How well do first-principles methods describe pyrochlore Cu2Hg2SF6?

### Volume
| source | value | notes |
|---|---|---|
| r²SCAN | 14.07 Å³/atom | calculated |
| lab | 14.06 Å³/atom | diffraction |